Computed values

Ge1 Si1 Ti2 (No. 47), neutral silicon vacancy defect (Vac_Si), 32-atom cell, from the pure elements / PBE / energy of formation: 1.8 eV
zinc-blende BP (F-43m), (110) surface, 6.4 Å film / HSE06@PBE / calculated Eg^dir: 2.334 eV; vs experimental value: BP (F-43m): smallest direct gap = 4.25 eV (film, photo- and electroreflectance)
Al2 La1 O6 Y1 (No. 155), substitutional silicon impurity at the aluminum site (Si_Al), 1 in 8 / r2SCAN (remark: doubtful) / cell spin magnetic moment: 0.407 Bohr magnetons / largest local spin magnetic moment μ_spin: 0.023 Bohr magnetons
K2La2Si3CO12 (Pm) / PBEsol / average bond length from C to its 3 closest atoms: 1.302 Å / average bond length from Si to its 3 closest atoms: 1.582 Å
O4 Ti1 V1 (No. 119) / PBE / volume per atom: 11 Å³/atom
Cd4 Se3 Te1 (No. 186) / PET-OMat-S (machine-learned potential) / formation energy per atom: -0.6 eV/atom
PtCuGaAs (P3m1), (11-20) surface, 3.8 Å film / PBEsol / specific surface energy: 1.0 J m-2
ZrC, (001) film, about 12 Å thick, with Ti for the outermost Zr / PBE / vacuum work function: 4.9 eV